DFT (r2SCAN) run on NiMnNa2F7 in Imma, #74 finished: maximum spin magnetic moment on a single atom = 3.750 Bohr magnetons
DFT-PBE run on rutile NiF2 finished: maximum spin magnetic moment on a single atom = 1.655 Bohr magnetons [lab value: ordered moment = 2 μB (tetragonal, for Ni, 23 K)]
DFT-PBE run on G-phase Co16Ta6Ge7 finished: maximum spin magnetic moment on a single atom = 0.000 Bohr magnetons
DFT (r2SCAN) run on CrLuO3 in Pnma, #62, at 9 GPa (remark: not the ground state) finished: maximum spin magnetic moment on a single atom = 2.341 Bohr magnetons [lab value: CrLuO3 (orthorhombic perovskite (GdFeO3 type), Pnma) at ambient pressure: ordered moment = 2.76 μB (for Cr, 1.5 K, neutron powder diffraction)]
DFT-PBEsol run on NiKF3 in P4/mmm, #123, at 1.5 GPa finished: maximum spin magnetic moment on a single atom = 1.640 Bohr magnetons [lab value: NiKF3 (perovskite, Pm-3m) at ambient pressure: ordered moment = 2.2 μB (for Ni)]
DFT-PBE run on AlNi2VTi in P42/mnm, #136 finished: maximum spin magnetic moment on a single atom = 0.000 Bohr magnetons
DFT-PBE run on MnBaSO2 in P4/mmm, #123, in the SrMnSO2 lattice finished: maximum spin magnetic moment on a single atom = 2.606 Bohr magnetons
DFT (r2SCAN) run on V3CoBaO10 in P-1, #2 finished: maximum spin magnetic moment on a single atom = 2.880 Bohr magnetons
DFT (r2SCAN) run on MnZnMgO4 in Imma, #74 finished: maximum spin magnetic moment on a single atom = 2.930 Bohr magnetons
DFT-PBEsol run on Ga3Nd in Pm-3m, #221, -1.6% biaxial strain parallel to (001) (remark: doubtful: differences from other cells or methods may come from unequal k-meshes, smearings or other settings) finished: maximum spin magnetic moment on a single atom = 3.156 Bohr magnetons
DFT-PBE run on MnCdTe2 in Cm, #8, +1.5% biaxial strain parallel to (001) finished: maximum spin magnetic moment on a single atom = 4.183 Bohr magnetons, orientationally averaged effective hole mass (harmonic average) = 0.320 m0, energy difference ΔE with respect to the unstrained lattice = 3.226 meV/atom, mean in-plane stress (negative in compression) = 0.995 GPa
PBEsol+U run on Ni3ZnO4 in R-3m, #166, +1% biaxial strain parallel to (0001) finished: maximum spin magnetic moment on a single atom = 1.707 Bohr magnetons